PBEsol run on barium indium bismuth antimonide Ba2In6BiSb (Amm2, #38) finished: atomic volume = 31.3 Å^3/atom
HSE06 run on Al4AsSbBi2 (P2/m, #10) finished: atomic volume = 23.2 Å^3/atom
PBEsol run on strontium cobalt germanide SrCo2Ge2 (I4/mmm, #139) finished: atomic volume = 16.9 Å^3/atom
r2SCAN+D3(BJ) run on Sb4Te3 (R-3m), at 1.5 GPa finished: atomic volume = 30.8 Å^3/atom
SevenNet-0 (machine-learned potential) run on potassium calcium bismuth arsenide K2Ca2BiAs (P4mm, #99), +0.75% biaxial strain in the (001) plane finished: atomic volume = 37.7 Å^3/atom
LDA run on cristobalite-type PNO (I2_12_12_1, #24) finished: atomic volume = 12.3 Å^3/atom
r²SCAN run on indium aluminum antimonide InAl4Sb5 (Imm2, #44), -1.5% biaxial strain in the (001) plane finished: atomic volume = 30.0 Å^3/atom
r²SCAN run on Ba4As2ClBr (P2/m, #10) finished: atomic volume = 37.9 Å^3/atom
PBEsol run on LaMo2Si2C (P4/mmm), +2.4% uniaxial strain along [110] finished: atomic volume = 16.2 Å^3/atom
HSE06 run on LuNi2Si2 (I4/mmm) finished: atomic volume = 14.3 Å^3/atom
PBEsol run on Ti3Ag2Ga intermetallic (P4/mmm, #123) finished: atomic volume = 15.9 Å^3/atom
LDA run on NiCuSb2 (P-3m1) finished: atomic volume = 17.6 Å^3/atom; vs experimental value: volume = 18.26 Å³/atom (diffraction)
GFN1-xTB (tight binding) run on Al4NPAs2 (P-42m), +1% biaxial strain in the (001) plane finished: atomic volume = 19.0 Å^3/atom
r²SCAN run on MgCd2HgS4 (I-42m) finished: atomic volume = 24.8 Å^3/atom
r²SCAN run on lithium gold hydride LiAuH2 (R-3m, #166), +3% uniaxial strain along [0001] finished: atomic volume = 10.8 Å^3/atom
LDA run on Bi2SbS (R-3m) finished: atomic volume = 27.0 Å^3/atom